Within PBE0, AlGaPAs (Cm, No. 8) is found to have a computed smallest direct gap of 3.051 eV. Within HSE06@PBE, thortveitite-type magnesium pyroarsenate (C2/m, No. 12) (+2% uniaxial strain along [100], other dimensions held) is found to have a computed smallest direct gap of 4.838 eV. As measured, unstrained SrTiO3 (cubic perovskite, Pm-3m) has a smallest direct gap of 3.77 eV (single crystal, 300 K, spectroscopic ellipsometry). Within GW (G0W0@PBE), cubic SrTiO3 (Pm-3m) (+0.8% uniaxial strain along [111]) is found to have a computed smallest direct gap of 3.645 eV. In the lab, C (Fd-3m) shows a smallest direct gap of 7.02 eV (diamond, single crystal, 295 K, reflectance). Within PBE0@PBE, cubic diamond (carbon) is found to have a computed smallest direct gap of 7.641 eV. LiCuS<sub>2</sub> (Pnnm, No. 58) (-1.5% biaxial strain in the (010) plane) was studied in DFT-r2SCAN, where its computed smallest direct gap equals 1.066 eV. Within DFT-PBE, KNiO<sub>2</sub> (I-42d, No. 122) is found to have a computed smallest direct gap of 0.513 eV. K<sub>4</sub>AlTaCl<sub>12</sub> (R-3m, No. 166) (+0.8% biaxial strain in the (10-10) plane) was studied in HSE06@PBE, where its computed smallest direct gap equals 2.872 eV. Ba2HfO4 (I4/mmm) (at 8 GPa) was studied in HSE06@PBE, where its computed smallest direct gap equals 5.155 eV.